formula; symmetry; case; experiment; functional; remark; result
PtSe3TeTi; P3m1, #156; -; -; HSE06+D3(BJ); -; calculated band gap 0.0 eV
AuCuY2; P4/mmm, #123; -; -; GGA-PBEsol; -; θD^el 246.4 K
ordered Cd0.4Hg0.6S; R3m, #160; -; -; rev-vdW-DF2; doubtful: it includes the strain energy of another functional's geometry; formation enthalpy -0.4 eV per atom
Cu2GeS2Se; Imm2, #44; -; -; HISS; -; "polycrystalline shear modulus in the Voigt-Reuss-Hill approximation 34.64 GPa; modulus of elasticity (Hill average) 89.69 GPa; ν_VRH 0.294; longitudinal acoustic velocity (polycrystalline average) 4.941 km/s; shear sound speed (polycrystalline) 2.667 km/s; θD^el 329.4 K"
Cs3RbBr4; Cmmm; +3% uniaxial strain along [001], other dimensions held; -; revTPSS; -; calculated direct band gap 4.704 eV
Cd3ZnSe4; I-42m; -; -; LDA; -; formation enthalpy -0.6 eV per atom
SiGeC2; P-4m2; -; -; RPA@r2SCAN; -; mixing enthalpy with respect to F-43m SiC and F-43m GeC 4.966 meV atom⁻¹
Cu3Si; P63/mmc, #194; -; Cu3Si (phase not stated): formation enthalpy = -13.6 kJ/mol; r²SCAN; -; formation enthalpy -0.1 eV per atom
Pb3S4Sr; Cmmm, #65; -; -; GGA-PBEsol; doubtful; low-frequency dielectric constant 82
AlBi2Tl; I-42d, #122; -; -; r²SCAN; without LO-TO splitting; highest Γ-point phonon frequency 275 cm^-1
Ba2CoIn; R3m, #160; -; -; r2SCAN+rVV10; -; average volume per atom 39 A^3/atom
InO4P; I-4, #82; -; InO4P (Cmcm): volume = 11.75 Å³/atom (diffraction); r²SCAN; -; average volume per atom 17 A^3/atom